Computed values

formula, symmetry, expt., method, E_vac − EF [eV]
rhombohedral ScV2C2 (20-25), R-3m, -, r2SCAN, 3.52
tetragonal NbGeSb (001), P4/nmm, -, r2SCAN, 4.96
tetragonal W5B2S (112), I4/mcm, -, r2SCAN, 4.26
cubic Pt (110), Fm-3m, work function = 5.4 eV ((110) face), r2SCAN, 5.47
monoclinic MnFeCo (104), P21/m, -, r2SCAN, 3.70
tetragonal ZrZnGa2 (107), I4/mmm, -, r2SCAN, 3.72
trigonal Mn2Rh3Bi (11-20), P-3m1, -, r2SCAN, 4.42
orthorhombic Ca5Au2Tl4 (710), Pbam, -, r2SCAN, 3.48